SevenNet-0 (machine-learned potential) run on Hg3ZnTe4 [I-42m] finished: volume per atom = 35 Å^3/atom
GGA-PBEsol run on As4 Nb1 Ta1 [P2/m, no. 10] finished: volume per atom = 18 Å^3/atom
r2SCAN meta-GGA run on Ba3 Mg1 Sb6 Zn5 [P31m, no. 157] finished: volume per atom = 30 Å^3/atom
GGA-PBEsol run on Ta4CoAl [P4/mcc] finished: volume per atom = 16 Å^3/atom
MACE-MPA-0 (machine-learned potential) run on Cu2 Ge3 O8 [C2/m, no. 12] (remark: not the ground state) finished: volume per atom = 11 Å^3/atom
GGA-PBEsol run on Ca2Mn3O8 [C2/m] (remark: not the ground state) finished: volume per atom = 11 Å^3/atom [experiment: volume = 11.53 Å³/atom (diffraction)]
GGA-PBEsol run on K2NiF4-type Ca2SiO4 finished: volume per atom = 11 Å^3/atom [experiment: Ca2SiO4 (P21/c): volume = 12.32 Å³/atom (diffraction)]
PET-OMat-S (machine-learned potential) run on VWO5 [P1] finished: volume per atom = 13 Å^3/atom